Simulation summary

## Bi2O2Se (C2/c)
HISS+SOC results
CBM effective mass: 0.36 m₀
measured: Bi2O2Se (tetragonal anti-ThCr2Si2 type, I4/mmm): electron mass 0.17 m_e (single crystal, in the basal plane, Shubnikov-de Haas)

## monoclinic CdGe2Na6 (C2/m, No. 12), cadmium-site aluminum (AlCd), 1 in 4
r2SCAN+SOC results
density of electronic states g(E) within roughly 0.4 eV on either side of the Fermi level: 0.192 states/eV per atom

## tetragonal MgNi3 (P-4m2, No. 115)
r²SCAN results
a: 4.694 angstrom
unit-cell parameter c: 6.658 angstrom

## monoclinic GaIn2O6Sc (Cm, No. 8)
HSEsol results
calculated widest DOS gap near the Fermi level EF: 3.593 eV
calculated electronic gap between occupied and empty levels: 3.593 eV